DFT results

rhombohedral CdGeN2 in R-3m, No. 166 by PBE+D3(BJ) -> volume 11 Å³ per atom
B2 RuTi in Pm-3m, No. 221, under an applied pressure of 1.5 GPa by r2SCAN -> volume 14 Å³ per atom [experiment: RuTi (Pm-3m) at ambient pressure: volume = 14.42 Å³/atom (diffraction)]
Al3BN2P2 in P-4m2, +2.4% uniaxial strain along [001] by r2SCAN -> mean transverse strain -0.738 %
zinc-blende GaP in F-43m, at 1 GPa by GLLB-SC -> mean electron mass 0.32 electron masses [experiment: GaP (F-43m): electron mass = 0.25 m_e (n-type, cyclotron mass, B along [100], pulsed-field cyclotron resonance)]